Simulation summary

[PBEsol] trigonal Cd₃HgSTe₃ [P3m1, no. 156], neutral V_Cd (next to 3 S and 1 Te), 32 atoms per supercell: average outward breathing displacement of the defect's nearest neighbours = -0.039 angstrom, largest atomic shift in the host crystal = 0.370 angstrom
[HSE06] rhombohedral ScInO₃ [R-3, no. 148], (11-20) surface plane, 10.7 Å thick film: electron affinity (EA) = 3.60 eV
[PBEsol] spinel zinc gallium oxide: mean electronic dielectric constant ε∞ = 4.196, zero-frequency electronic refractive index (directional average) = 2.048, linear birefringence (e-ray index minus o-ray index) = 0.000 [observed: electronic permittivity 3.78 (single crystal, infrared ellipsometry), refractive index 1.948 (spinel, single crystal, at 600 nm, ellipsometry)]
[PBE] Nb2AlC MAX phase [P63/mmc], Ga substituting for Al, 1 in 8: substitution energy = -0.01 eV
[PBEsol] trigonal yttrium oxide fluoride, (0001) surface plane, 18.8 Å thick film: E_surf = 1.09 J/m²
[PBE0@PBE] cubic ordered Zn₀.₂₅Cd₀.₇₅S [P-43m, no. 215], neutral Zn_Cd, 32 atoms per supercell: calculated maximum bandgap in the neighbourhood of the Fermi energy = 2.844 eV, calculated E_LUMO − E_HOMO = 2.844 eV
[LDA] Sc2InAlGaN5 [Imm2] (remark: doubtful: it includes the strain energy of another functional's geometry): enthalpy of mixing ΔH_mix from the Imm2 end members Sc₂InAl₂N₅ and Sc₂InGa₂N₅ = 3.632 meV atom⁻¹
[PBE] FeSi-type PtAl (remark: doubtful): electronic density of states near the Fermi level (within about 0.4 eV) = 0.162 states/eV per atom
[PET-OMat-S (machine-learned potential)] trigonal ordered Cd₀.₅Hg₀.₅Se [P3m1, no. 156], (11-20) surface plane, 6.6 Å thick film: E_surf = 0.18 J/m²
[SevenNet-l3i5 (machine-learned potential)] InAlO3 [R3c], (11-20) surface, 5.2 Å film: E_surf = 1.09 J/m²
[HSE06] RbBF4 [Cmcm]: calculated maximum bandgap in the neighbourhood of the Fermi energy = 9.745 eV, calculated E_LUMO − E_HOMO = 9.745 eV
[r2SCAN] orthorhombic Ta₂TiC₃ [Immm, no. 71], (001) surface plane, 9.3 Å thick film: electronic density of states near the Fermi level (within about 0.2 eV) = 0.322 states/eV per atom